Calculated properties

Crystal  Symmetry  System  Functional  Remark  Result  observed
BN  -  $\mathrm{Ge_{N}}$ defect in a sheet, site fraction 1/16  r²SCAN  -  unit-cell edge length a 2.509 angstrom; vertical height h between the lowest and highest atoms 1.901 angstrom; average nearest-neighbor distance at the 3-coordinate dopant site 1.998 angstrom; relative change in area per atom 0.609 %  -
Ga4Al2N3P3  P3m1  neutral P vacancy (site 3 of 3), 36-atom cell, from the pure elements  GGA-PBE  -  formation energy E$_f$ 1.65 eV  -
HfIr3  Pm-3m  Ti substituting for Hf, 1 in 8  GGA-PBE  -  DOS within ~0.4 eV of E$_F$ 0.722 states/eV per atom  -
GeSi$_5$  P3m1, No. 156  (11$\bar{2}$0) face, 3.9 Å thick hydrogen-passivated film  optB88-vdW  -  CBM depth below vacuum 3.07 eV  -
demicheleite-(I) (BiSI)  Pnma  (010) surface, 8.4 Å film  PBE0@PBE  -  CBM depth below vacuum 3.38 eV  BiSI (Pnma): electron affinity 4.3 eV (film, nanostructure, UPS ionisation energy minus optical gap)
ZnCo$_2$Fe  P4/mmm, No. 123  (110) face, 6.1 Å thick film  GGA-PBE  -  mean nearest-neighbour distance 2.418 angstrom; distance between the top and bottom atomic planes of the slab 4.392 angstrom; shortest interatomic contact 2.383 angstrom  -
AlGaO$_3$  R$\bar{3}$, No. 148  (10$\bar{1}$1) face, 8.1 Å thick film  GGA-PBEsol  -  CBM depth below vacuum 4.51 eV  -
TiS  P$\bar{6}$m2, No. 187  (11$\bar{2}$0) face, 9.8 Å thick film  r2SCAN+rVV10  doubtful: it includes the strain energy of another functional's geometry  surface energy 2.01 J/m^2  -
Cs2SnPbCl6  P4/mmm  -  MACE-MPA-0 (machine-learned potential)  -  average volume per atom 36.9 Å^3/atom  -
Si$_2$GeC  P$\bar{4}$m2, No. 115  -  GGA-PBE  -  DOS within ~0.4 eV of E$_F$ 0.192 states/eV per atom  -
Mo$_2$N  R$\bar{3}$m, No. 166  (10$\bar{1}$1) face, 7.4 Å thick film  WC  -  DOS within ~0.2 eV of E$_F$ 0.650 states/eV per atom  -
GeSi$_7$  Pm, No. 6  $\mathrm{As_{Ge}}$ defect, site fraction 1/4  LDA  -  calculated largest energy gap near the Fermi level 0.252 eV; calculated energy of the lowest unoccupied state relative to the highest occupied state 0.000 eV  -
SnPbSSe  R3m, No. 160  -  PET-OMat-S (machine-learned potential)  -  G$_H$ 14.73 GPa; isotropic Young's modulus in the Voigt–Reuss–Hill (VRH) scheme 39.10 GPa; C$_{11}$ 68.05 GPa; C$_{12}$ 26.13 GPa; C$_{13}$ 28.52 GPa; C$_{33}$ 43.54 GPa  -
Al$_2$RuNb  I$\bar{4}$m2, No. 119  (100) face, 5.9 Å thick film  GGA-PBE  -  work function 4.51 eV  -
Al2PAs  R3m  Sn substituting for Al (next to 3 As and 1 P), 1 in 16  LDA  doubtful: it includes the strain energy of another functional's geometry  substitution energy 1.72 eV  -
GaInSSe  R3m, No. 160  sheet, 2 ML  PET-OMat-S+D3(BJ) (machine-learned potential)  -  cleaving energy 0.29 J/m^2  -
rhombohedral As1 K4 P1 Zn1  R3m  -  GGA-PBEsol  -  unit-cell edge length a 5.615 angstrom; length of lattice vector c 26.26 angstrom  -
Yb2SO  P4/mmm  -  GGA-PBE  doubtful  volumetric mass density 9.042 g cm⁻³; mean nearest-neighbour distance 2.620 angstrom; average bond length from O to its 6 closest atoms 2.625 angstrom  -
Ag$_2$BrI  C2/m, No. 12  (100) face, 12.8 Å thick film  revPBE  doubtful: the cells may differ in a second way, such as a distortion that only some of them made, so their differences needn't come from the stated change  valence band maximum below the vacuum level 5.14 eV  -
η-Sn$_4$Au  Ccce, No. 68  (110) face, 5.8 Å thick film  GGA-PBEsol  doubtful: it includes the strain energy of another functional's geometry  surface energy 0.49 J/m^2  -
AlGaInN$_3$  P3m1, No. 156  -  GGA-PBE  without LO-TO splitting  highest phonon wavenumber at q = 0 (without LO–TO splitting) 723 cm-1  -
Ga$_2$Ge$_2$O$_7$  C2/c, No. 15  (001) face, 4.6 Å thick film  LDA  -  calculated energy band gap 2.57 eV  -
BiSb$_3$Se$_6$  -  $\mathrm{Cd_{Sb}}$ defect (site 1 of 3) in a sheet, site fraction 1/6  MACE-MPA-0 (machine-learned potential)  -  substitution energy -0.51 eV  -
InLiTe$_2$  I4/mcm, No. 140  -  PET-MAD-S 1.6 (machine-learned potential)  -  ω$_{max}$(Γ) of the simulation cell 191.6 cm-1  -